First-principles data

Crystal	Space group	System	Theory	Remark	Result	experiment
Sc3S4	P-1	Br substituting for S (5-fold site), 1 in 16	DFT (r2SCAN)	-	N(E) within ~0.4 eV of EF 0.368 states/eV per atom	-
copper indium silicide (Cu6InSi)	Pmm2	-	DFT (LDA)	-	N(E) within ~0.4 eV of EF 0.284 states/eV per atom	-
calcium palladium antimonide (Ca2Pd3Sb)	P6_3/mmc	-	r2SCAN+SOC	doubtful: it includes the strain energy of another functional's geometry	formation enthalpy -0.8 eV per atom	-
TiSn4S5Se5	P3m1	Br(Se) (site 3 of 5), 1 in 15	HSE06+D3(BJ)	doubtful	net spin magnetic moment per cell 0.500 Bohr magnetons; largest local magnetic moment (spin contribution) 0.055 Bohr magnetons	-
Ti-Co-Ag compound Ti4CoAg	P4/mmm	-	DFT-PBEsol	-	frequency of the lowest Γ-point optical mode (negative values denote imaginary frequencies) 96.02 cm⁻¹	-
Ti-Ta-W compound TiTa4W5	P4/mmm	(110) slab, 9.0 Å film	PET-MAD-S 1.6 (machine-learned potential)	-	specific surface energy 3.0 J m⁻²	-
LaH2I	R-3m	two-dimensional crystal, 2 layers	MGGAC	-	CBM effective mass 1.30 m₀	-
CoSbP	P21/c	-	sX-LDA	-	computed VBM–CBM gap 0.0 eV	-
titanium cobalt silicide (TiCoSi4)	R-3m	(11-20) slab, 5.4 Å film	HSEsol	-	computed VBM–CBM gap 0.0 eV	-
CdAl4As4Se	R3m	(11-20) slab, 4.0 Å film	hybrid DFT (HSE06)	-	computed direct band gap 2.804 eV	-
InSbS	C2/m	-	rVV10	-	average volume per atom 30 Å³/atom	-
high-pressure clinoenstatite (MgSiO3)	-	B(Si), 1 in 8	DFT (LDA)	doubtful: it includes the strain energy of another functional's geometry	energy of substitution 3.8 eV	-
L21 TiCo2Al	-	-	DFT (LDA)	-	N(E) within ~0.4 eV of EF 0.702 states/eV per atom; DOS spin polarization near EF 19.73 %; largest local magnetic moment (spin contribution) 0.426 Bohr magnetons	ordered moment 0.35 μB (for Co)
magnesium cadmium oxide (Mg2CdO3)	Cc	neutral H(i), 36-atom cell, from the pure elements	DFT (LDA)	doubtful: it includes the strain energy of another functional's geometry	defect formation energy 0.5 eV	-
HgZnO2	I-42d	(110) surface, 8.8 Å film	hybrid DFT (HSE06)	-	computed direct band gap 2.650 eV	-
Co2Ni3Cu2	I4mm	neutral Ni-on-Cu antisite (next to 8 Cu and 4 Ni), 35-atom cell	r2SCAN+rVV10	-	N(E) within ~0.4 eV of EF 0.827 states/eV per atom; DOS spin polarization near EF -63.93 %; net spin magnetic moment per cell 28.9 Bohr magnetons; largest local magnetic moment (spin contribution) 1.987 Bohr magnetons	-
Ti5In4Ga	P4/mmm	(110) surface, 6.2 Å film	hybrid DFT (HSE06)	-	N(E) within ~0.2 eV of EF 0.773 states/eV per atom	-
La-Au compound LaAu5	P6/mmm	Sc(La), 1 in 6	MACE-MPA-0 (machine-learned potential)	-	energy of substitution 1.0 eV	-
Hf3TaS4Se4	Cm	-	TPSS	-	N(E) within ~0.4 eV of EF 0.277 states/eV per atom	-
Sc4TiO4Se4	C2/m	-	DFT-PBEsol	-	N(E) within ~0.4 eV of EF 0.106 states/eV per atom	-
Mg-Zn-Sn compound MgZnSn	Cmc2_1	In(Zn), 1 in 8	DFT (r2SCAN)	-	N(E) within ~0.4 eV of EF 0.263 states/eV per atom	-
AgSi2As3	Cc	-	PET-MAD-S 1.6 (machine-learned potential)	-	formation enthalpy 0.0 eV per atom	-
benitoite-type BaSi4O9	-	Br(O) (2-fold site), 1 in 18	hybrid DFT (HSE06)	-	computed maximum gap around the Fermi energy 2.236 eV; computed HOMO-LUMO energy gap ΔEHL 2.112 eV; net spin magnetic moment per cell 1 Bohr magnetons; largest local magnetic moment (spin contribution) 0.098 Bohr magnetons	-
tantalum tungsten molybdenum nitride (TaW3Mo2N6)	Cm	-	r2SCAN+SOC	-	N(E) within ~0.4 eV of EF 0.476 states/eV per atom	-